Q: What does r²SCAN give for ordered In0.2Al0.8N (R-3m) (at 8 GPa)?
A: The computed bandgap is 3.8 eV.
In the lab, In0.2Al0.8N (alloy, P63mc) shows a band gap of 4.24 eV (film, along c, 300 K, spectroscopic ellipsometry).

Task: estimate the HISS+SOC result for Pb2HgSSe2 (P3m1) (on the lattice of Cd2HgSSe2) (remark: doubtful: a control may not isolate what it is meant to, or may not be quite as described).
Answer: computed bandgap 0.7 eV

Task: estimate the HSE result for ZrMnCoGe (F-43m).
Answer: computed bandgap 1.2 eV

Task: estimate the DSH result for ordered In0.5Al0.5N (R-3m) (+1.6% biaxial strain in the (11-20) plane, other dimensions held).
Answer: computed bandgap 2.8 eV
When In0.5Al0.5N (alloy, wurtzite, P63mc) is measured, the optical gap is 2.56 eV (film, sputtered on sapphire, degenerate n-type 10^20-10^21 cm-3, Burstein-Moss shifted).

Task: estimate the r2SCAN+D3(BJ) result for Cs3RbN6Br2 (P4).
Answer: computed bandgap 4.6 eV

Q: What does HSE give for Ru4PdSi5 (P4/mmm)?
A: The computed bandgap is 0.0 eV.

Q: What does DSH give for BaZnPH (P3m1)?
A: The computed bandgap is 2.2 eV.

Task: estimate the CAM-B3LYP result for Sn7STe6 (R-3m).
Answer: computed bandgap 2.2 eV

Q: What does r²SCAN give for NaSrHgBi (F-43m)?
A: The computed bandgap is 0.7 eV.

Task: estimate the GGA-PBEsol result for LiN3 (R-3m).
Answer: computed bandgap 3.6 eV

Task: estimate the sX-LDA result for Sr2Mn2OTe2F2 (I4/mmm) (-1.5% uniaxial strain along [110]).
Answer: computed bandgap 2.7 eV

Task: estimate the HISS result for Li3Cl2At (Imm2) (-2.4% biaxial strain in the (001) plane).
Answer: computed bandgap 4.4 eV